LuN (space group Fm-3m), -0.8% biaxial strain in the (001) plane by GGA-PBEsol (remark: without LO-TO splitting) → ω$_{max}$(Γ) 247 cm⁻¹; vs experiment: LuN (Fm-3m): highest zone-centre phonon 273 cm⁻¹ (film, far-infrared FTIR)
VSnS$_{4}$, sheet by CHGNet 0.3.0 (machine-learned potential) (remark: without LO-TO splitting) → ω$_{max}$(Γ) 270 cm⁻¹
β-Sn$_{3}$N$_{4}$ by MACE-MPA-0 (machine-learned potential) (remark: without LO-TO splitting) → ω$_{max}$(Γ) 705 cm⁻¹
ScZnAlO$_{4}$ (space group R3m) by GGA-PBEsol (remark: without LO-TO splitting) → ω$_{max}$(Γ) 693 cm⁻¹
Ba$_{2}$ZrGeO$_{6}$ (space group I4/mmm), on the lattice of Ba2ZrPbO6 by GGA-PBEsol (remark: without LO-TO splitting) → ω$_{max}$(Γ) 587 cm⁻¹
chalcopyrite MgSiN$_{2}$ by GGA-PBE (remark: without LO-TO splitting) → ω$_{max}$(Γ) 850 cm⁻¹; vs experiment: MgSiN2 (wurtzite-derived orthorhombic, Pna21): highest zone-centre phonon 1026 cm⁻¹ (powder, Raman)
SnPb$_{3}$Te$_{4}$ (space group Pm$\bar{3}$m) by PBE+rVV10L (remark: without LO-TO splitting) → ω$_{max}$(Γ) 84 cm⁻¹; vs experiment: Sn0.25Pb0.75Te (alloy, Fm-3m): highest zone-centre phonon 35.7 cm⁻¹ (film, 300 K, infrared reflectivity)
PtCu$_{3}$ (space group Pm$\bar{3}$m) by GGA-PBE (remark: without LO-TO splitting) → ω$_{max}$(Γ) 221 cm⁻¹
pyrite-type PdS$_{2}$ by PET-OMAD-S (machine-learned potential) (remark: without LO-TO splitting) → ω$_{max}$(Γ) 426 cm⁻¹; vs experiment: PdS2 (Pbca): highest zone-centre phonon 482 cm⁻¹ (film, 10 nm, polarized Raman)
IrCo3Si4 (space group R3), -1% uniaxial strain along [0001] by GGA-PBE (remark: without LO-TO splitting) → ω$_{max}$(Γ) 430 cm⁻¹
CsMgCl$_{3}$ (space group R$\bar{3}$m) by MACE-MPA-0 (machine-learned potential) (remark: without LO-TO splitting) → ω$_{max}$(Γ) 322 cm⁻¹
HfZrO$_{4}$ (space group P$\bar{4}$m2), +1.6% biaxial strain in the (001) plane, other dimensions held by GGA-PBE (remark: without LO-TO splitting) → ω$_{max}$(Γ) 609 cm⁻¹
hcp Ni (space group P63/mmc), -2.4% biaxial strain in the (11-20) plane, other dimensions held by ADP (force field) (remark: without LO-TO splitting) → ω$_{max}$(Γ) 348 cm⁻¹
AlB2-type MgB$_{2}$ by revPBE (remark: without LO-TO splitting) → ω$_{max}$(Γ) 681 cm⁻¹
Ga$_{2}$TeSe (space group R3m), -2.25% biaxial strain in the (0001) plane, other dimensions held by PBEsol+D3 (remark: without LO-TO splitting) → ω$_{max}$(Γ) 316 cm⁻¹
Ga$_{5}$AlN$_{5}$P (space group P3m1) by PET-OMAD-S (machine-learned potential) (remark: without LO-TO splitting) → ω$_{max}$(Γ) 750 cm⁻¹
LiInO2 (space group R-3m), +1.5% uniaxial strain along [0001] by PET-OMAD-S (machine-learned potential) (remark: without LO-TO splitting) → ω$_{max}$(Γ) 470 cm⁻¹
Fe3Ni5 (space group Pm) by EAM (force field) (remark: without LO-TO splitting) → ω$_{max}$(Γ) 309 cm⁻¹
niggliite (PtSn) by PET-OMAD-S (machine-learned potential) (remark: without LO-TO splitting) → ω$_{max}$(Γ) 187 cm⁻¹
C15 MgZn$_{2}$ (space group Fd$\bar{3}$m) by r²SCAN (remark: without LO-TO splitting) → ω$_{max}$(Γ) 277 cm⁻¹
ZrO$_{2}$ (space group P4$_{2}$/nmc) by CHGNet 0.3.0 (machine-learned potential) (remark: without LO-TO splitting) → ω$_{max}$(Γ) 581 cm⁻¹; vs experiment: highest zone-centre phonon 648 cm⁻¹ (tetragonal, powder, Raman spectroscopy)
WMoSe$_{4}$ (space group P$\bar{6}$m2), +4.5% biaxial strain in the (0001) plane, other dimensions held by PET-OMat-S+D3(BJ) (machine-learned potential) (remark: without LO-TO splitting) → ω$_{max}$(Γ) 331 cm⁻¹
KLaHfZrO$_{6}$ (space group F$\bar{4}$3m) by MACE-MPA-0 (machine-learned potential) (remark: without LO-TO splitting) → ω$_{max}$(Γ) 831 cm⁻¹
FePd (space group R$\bar{3}$m) by MACE-MPA-0 (machine-learned potential) (remark: without LO-TO splitting) → ω$_{max}$(Γ) 225 cm⁻¹
Mg3Sb2 (space group P-3m1), -0.8% uniaxial strain along [0001] by PET-OMat-S (machine-learned potential) (remark: without LO-TO splitting) → ω$_{max}$(Γ) 239 cm⁻¹
CsNaPb$_{2}$Cl$_{6}$ (space group P4/mmm) by GGA-PBEsol (remark: without LO-TO splitting) → ω$_{max}$(Γ) 257 cm⁻¹
Rb$_{3}$Sb (space group Fm$\bar{3}$m), at 2 GPa by PBE+D3 (remark: without LO-TO splitting) → ω$_{max}$(Γ) 97 cm⁻¹
α-Sn (space group Fd-3m), -1.5% biaxial strain in the (001) plane by GGA-PBEsol (remark: without LO-TO splitting) → ω$_{max}$(Γ) 187 cm⁻¹; vs experiment: Sn (diamond cubic (alpha-Sn), Fd-3m): highest zone-centre phonon 198 cm⁻¹ (film, 300 K, Raman spectroscopy)
fluorite TiO$_{2}$ by rigid-ion Morse (force field) (remark: without LO-TO splitting) → ω$_{max}$(Γ) 678 cm⁻¹; vs experiment: TiO2 (rutile, P42/mnm): highest zone-centre phonon 826 cm⁻¹ (single crystal, B2g mode)
In$_{2}$SeS, sheet by CHGNet 0.3.0 (machine-learned potential) (remark: without LO-TO splitting) → ω$_{max}$(Γ) 214 cm⁻¹
KBiO2 (space group R-3m) by DFT-LDA (remark: without LO-TO splitting) → ω$_{max}$(Γ) 406 cm⁻¹
GaAlN$_{2}$ (space group P3m1) by PET-MAD-S 1.6 (machine-learned potential) (remark: without LO-TO splitting) → ω$_{max}$(Γ) 712 cm⁻¹